Simulation summary

1. NiCu2Al (R-3m, no. 166), +1.5% uniaxial strain along [0001]: vdW-DF-cx mean atomic volume 12 Å³ per atom
2. Sc3InAlN5 (R3m, no. 160), +1% biaxial strain in the (0001) plane: PET-OMat-S+D3(BJ) (machine-learned potential) mean atomic volume 11 Å³ per atom
3. Zn2TiSnO6 (R3): GGA-PBE mean atomic volume 11 Å³ per atom
4. Ge3N4 (I-43d, no. 220): PET-OMat-S (machine-learned potential) mean atomic volume 12 Å³ per atom
5. LaMnAu2 (P4/mmm, no. 123), +1% biaxial strain in the (001) plane: PET-OMat-S (machine-learned potential) mean atomic volume 22 Å³ per atom
6. HfSn3S7Se (P3m1, no. 156), at 4.5 GPa: PBE+D3(BJ) mean atomic volume 21 Å³ per atom
7. NbMoS3Se (P3m1, no. 156), -1.2% biaxial strain in the (10-10) plane: rev-vdW-DF2 mean atomic volume 19 Å³ per atom
8. willemite-II Si3N4, -1% biaxial strain in the (001) plane: GFN1-xTB (tight binding) mean atomic volume 10 Å³ per atom; vs experimental value: unstrained Si3N4 (P63/m): volume = 10.39 Å³/atom (200 K, diffraction)
9. SnGeO4 (Cmmm): DFT-LDA mean atomic volume 10 Å³ per atom
10. BaSrHf2O6 (P4/mmm, no. 123), at 9 GPa: SevenNet-0 (machine-learned potential) mean atomic volume 14 Å³ per atom
11. NaCoO2 (Pmmn, no. 59), +2% uniaxial strain along [001]: GGA-PBE mean atomic volume 11 Å³ per atom
12. Hg4PbSiP4 (Amm2, no. 38), at 4 GPa: GGA-PBEsol mean atomic volume 19 Å³ per atom